Computed values

Compound & Symmetry & Case & Functional & Calculated VBM–CBM gap [eV] & observed \\
\hline
LiAgSe & F-43m, No. 216 & with the lattice vectors of LiAgTe & TASK & 0.98 & - \\
beta′-MoO3 & P21/c & +6.75% shear strain between [010] and [001] & HSE06 hybrid DFT & 2.90 & unstrained MoO3 (α, orthorhombic, Pnma): optical gap 3.1 eV (powder, 298 K, approximate, UV-Vis diffuse reflectance) \\
TaSiC$_2$ & R3m, No. 160 & - & SCAN+rVV10 & 0.00 & - \\
rock-salt CdO & - & - & HSE06 hybrid DFT & 0.86 & optical gap 2.1 eV (mostly optical data, may exceed electronic gap) \\
MgLi$_2$TiSe$_4$ & I-4, No. 82 & - & GW (G₀W₀@r²SCAN) & 3.66 & - \\
MgCd$_3$F$_8$ & Immm, No. 71 & - & TPSSh & 4.82 & - \\
BaCaSe$_2$O$_6$ & R-3, No. 148 & - & r²SCANh+SOC & 5.58 & - \\
TaRhAgCu & F-43m, No. 216 & with the lattice vectors of TaRhCoCu & HSE06 hybrid DFT & 0.00 & - \\
Y$_3$Se$_2$SF$_3$ & R32, No. 155 & - & DSH+SOC & 2.81 & - \\
Zr$_2$SiGeO$_8$ & I-4m2, No. 119 & (110) plane strained biaxially by +2% & rev-vdW-DF2 & 4.54 & - \\
NaSnBr3 & Cmc21 & +1.5% biaxial strain in the (010) plane & LC-ωPBE & 7.36 & - \\
HfAg$_3$S$_4$ & P-43m, No. 215 & - & HISS & 0.00 & - \\
Pb$_2$Cd$_2$S$_3$Se & R-3m, No. 166 & sheared by +1.2% between the [1-100] and [0001] axes & DFT (PBEsol) & 0.47 & - \\
Ba2CaO3 & C2/c & - & HSE06 hybrid DFT & 4.52 & - \\
CaPt$_3$P & I4mm, No. 107 & - & BEEF-vdW & 0.00 & CaPt3P (antiperovskite-based tetragonal, P4/nmm): band gap 0 eV (a metal, no gap) \\
InGaBAlP4 & Pm & -3.6% uniaxial strain along [001], other dimensions held & RS-DDH & 1.19 & - \\
In$_3$Al$_2$P$_3$As$_2$ & Imm2, No. 44 & - & HSE06 hybrid DFT & 1.58 & - \\
Rh$_2$ZnIn & P4/mmm, No. 123 & with the lattice vectors of Rh$_2$ZnAl & HSE12s & 0.00 & - \\
W$_2$MoS$_6$ & Cm, No. 8 & (001) plane strained biaxially by -1.2% & PBEsol+DMFT & 0.96 & - \\
monoclinic BaBiO$_3$ & C2/m, No. 12 & (001) plane strained biaxially by +2% & DFT (PBEsol) & 0.00 & - \\
In$_3$As$_2$Sb & P31m, No. 157 & - & r2SCAN meta-GGA & 0.00 & - \\
PbZn$_4$SeTe$_4$ & R3m, No. 160 & - & r²SCANh & 1.04 & - \\
Sn$_2$CuIn & P4/mmm, No. 123 & - & HSE06 hybrid DFT & 0.00 & - \\
TaIrGe & F-43m, No. 216 & (110) plane strained biaxially by -1% & HISS & 1.85 & unstrained TaIrGe (cubic half-Heusler (LiAlSi-type), F-43m): band gap 1.64 eV (ceramic, 300 K, UV-vis diffuse reflectance) \\
Ir$_3$RhP$_4$S$_4$ & R3, No. 146 & - & WC & 1.71 & - \\
PbSe & F-43m & - & DFT (PBEsol) & 0.47 & PbSe (cubic, Fm-3m): band gap 0.28 eV \\
Au$_2$ZnGeTe$_4$ & I-42m, No. 121 & - & HSE06 hybrid DFT & 0.00 & - \\
CsRb$_3$Au$_2$HCl & Pm, No. 6 & - & LMBJ & 3.19 & - \\
KNaTl$_2$Cl$_4$ & P2/m, No. 10 & - & HSE06 hybrid DFT & 4.13 & - \\
LaAuGa2 & R-3m & +1.5% biaxial strain in the (0001) plane & HSE06 hybrid DFT & 0.00 & - \\
B1 PbS & - & under uniaxial strain of -0.5% in the [110] direction & MGGAC & 0.71 & unstrained PbS (cubic, Fm-3m): band gap 0.41 eV (298 K) \\
TiRhCu & C2/c & - & DFT (PBEsol) & 0.00 & - \\